We ran PBE0 on hexagonal yttria (P-3m1) and found that its calculated minimum direct energy gap is 6.622 eV. In the lab, Y2O3 (Ia-3) shows a band gap of 5.6 eV (approximate). We ran r2SCAN meta-GGA on SnSi3O8 (C2/m) and found that its minimum first-shell distance around Si is 1.760 angstrom and its distance from Si to its farthest first-shell neighbor is 1.876 angstrom. We ran DFT (PBEsol) on Pb2SnTiO6 (Fm-3m) and found that its lowest ω_opt(Γ) (< 0 if imaginary) is -139.2 cm^-1. We ran PBE+D3(BJ) on Al4Se3Te3 (P2/m) and found that its average DOS within approximately ±0.2 eV of the Fermi level is 0.182 states/eV per atom. When Sc4InN5 (R-3m) (+0.8% biaxial strain in the (0001) plane) is calculated with DFT (PBEsol), the unit cell dimension a is 3.220 angstrom, the unit-cell parameter c is 38.65 angstrom, the mass density is 5.236 g/cm^3, the nearest-neighbor distance averaged over all atoms is 2.250 angstrom, the minimum first-shell distance around Sc is 2.228 angstrom and the distance from Sc to its farthest first-shell neighbor is 2.259 angstrom. We ran r2SCAN+rVV10 on cubic LAO (+2.4% biaxial strain in the (001) plane, other dimensions held) and found that its m_e* is 0.55 m_0. When MoPd2NiGe2 (P-4m2) is calculated with DFT (PBE), the mass density is 9.369 g/cm^3, the nearest-neighbor distance averaged over all atoms is 2.510 angstrom, the unit cell dimension a is 3.650 angstrom, the unit-cell parameter c is 6.820 angstrom and the average Mo-site bond length (8 nearest neighbors) is 2.569 angstrom. We ran r2SCAN meta-GGA on Ti3ZrN2 (Amm2) (at 15 GPa) and found that its unit cell dimension a is 3.039 angstrom, its length of lattice vector b is 6.848 angstrom, its unit-cell parameter c is 7.181 angstrom, its mass density is 5.841 g/cm^3, its nearest-neighbor distance averaged over all atoms is 2.063 angstrom and its average Ti-site bond length (3 nearest neighbors) is 2.047 angstrom. We ran DFT (PBEsol) on Sr2HgGa2O6 (R-3m) (remark: doubtful) and found that its harmonic mean of the directional hole effective masses is 1.249 m_0. We ran DFT (PBE) on Al6ScInN8 (R-3m) and found that its unit cell dimension a is 2.978 angstrom, its unit-cell parameter c is 58.67 angstrom, its mass density is 4.794 g/cm^3, its nearest-neighbor distance averaged over all atoms is 2.086 angstrom, its minimum first-shell distance around Al is 2.048 angstrom and its distance from Al to its farthest first-shell neighbor is 2.082 angstrom. We ran DFT (PBE) on LuBi2O4Cl (P4/mmm) and found that its mean atomic volume is 17.3 Å³ per atom. In experiments on it, the volume is 16.18 Å³/atom (diffraction). When delta-Pd2Al3 (+3% biaxial strain in the (11-20) plane) is calculated with MEAM (force field), the total energy per atom referenced to zero strain is 13.39 meV/atom and the average in-plane normal stress (+ tensile, − compressive) is 4.564 GPa. We ran HSE06 hybrid DFT on a sheet of GeBi2SeTe3 (remark: doubtful) and found that its ionization potential is 5.41 eV. We ran MACE-MPA-0 (machine-learned potential) on NaLiAl2O4 (C222_1) (remark: without LO-TO splitting) and found that its ω_max(Γ) is 840 cm^-1. We ran DFT-LDA on SiSn (P-3m1) and found that its average DOS within approximately ±0.2 eV of the Fermi level is 0.280 states/eV per atom, its G_H is 21.58 GPa, its Young's modulus (Voigt–Reuss–Hill average) is 57.59 GPa, its elastic stiffness constant C11 is 77.45 GPa, its elastic stiffness constant C12 is 48.10 GPa and its elastic stiffness constant C13 is 37.50 GPa. We ran r2SCAN meta-GGA on Al2InGa3N3Sb3 (P31m) and found that its calculated band gap E_g is 0.00 eV. We ran SevenNet-l3i5+D3(BJ) (machine-learned potential) on GaAlAs2 (Cm) and found that its mean atomic volume is 22.9 Å³ per atom. We ran DFT-LDA on GeBi2Sb2Te7 (P-3m1) and found that its mean atomic volume is 31.1 Å³ per atom. When Na2Zn2CS (P4mm) (on the lattice of Na2Mn2CS) is calculated with DFT (PBEsol), the average DOS within approximately ±0.2 eV of the Fermi level is 0.108 states/eV per atom. When Ga2BiBr (P-6m2) is calculated with rev-vdW-DF2, the calculated band gap E_g is 0.00 eV. We ran r2SCAN meta-GGA on KLaTiO4 (P4/nmm) (-0.8% biaxial strain in the (001) plane) and found that its strain component in the direction normal to (001) is 0.958 %. When a 2D sheet of ReMoO6 is calculated with DFT (PBEsol) (remark: doubtful), the average DOS within approximately ±0.2 eV of the Fermi level is 0.195 states/eV per atom. When Li2MnSiO4 (lithium manganese silicate) (Fmm2) (+1% biaxial strain in the (100) plane) is calculated with DFT (PBEsol), the unit cell dimension a is 6.195 angstrom, the length of lattice vector b is 6.311 angstrom, the unit-cell parameter c is 8.585 angstrom, the mass density is 3.184 g/cm^3, the nearest-neighbor distance averaged over all atoms is 1.779 angstrom and the minimum first-shell distance around O is 1.654 angstrom. When BeMnSbCl (Cm) is calculated with DFT-LDA, the calculated band gap E_g is 0.00 eV. When Co6Pd (C2/m) (-3% biaxial strain in the (100) plane) is calculated with MEAM (force field), the mean atomic volume is 11.4 Å³ per atom. We ran PBE+U on Rb2NiAs2O7 (P2_12_12) and found that its unit cell dimension a is 8.321 angstrom, its length of lattice vector b is 8.553 angstrom and its unit-cell parameter c is 6.144 angstrom. We ran HSE06@PBE on B1 calcium telluride and found that its calculated band gap E_g is 2.33 eV. Experimentally, CaTe (Fm-3m) has an optical gap of 4.1 eV. We ran r2SCAN meta-GGA on a 2D sheet of VMoTe4 (on the lattice of WMoTe4) (remark: doubtful) and found that its workfunction is 5.02 eV. We ran DFT-LDA on ZrS (zirconium monosulfide) (P4/nmm) (-0.75% biaxial strain in the (001) plane) and found that its strain component in the direction normal to (001) is 0.463 %. When wurtzite aluminum antimonide is calculated with r2SCAN meta-GGA, the calculated minimum direct energy gap is 1.416 eV. Experimentally, AlSb (sphalerite, F-43m) has a smallest direct gap of 2.38 eV. We ran GLLB-SC on ilmenite magnesium metastannate (-1.5% biaxial strain in the (0001) plane) (remark: doubtful) and found that its harmonic mean of the directional hole effective masses is 2.045 m_0. We ran r2SCAN+rVV10 on CoPtNi2 (R-3m) (remark: doubtful: it includes the strain energy of another functional's geometry) and found that its E_form is 0.02 eV atom⁻¹.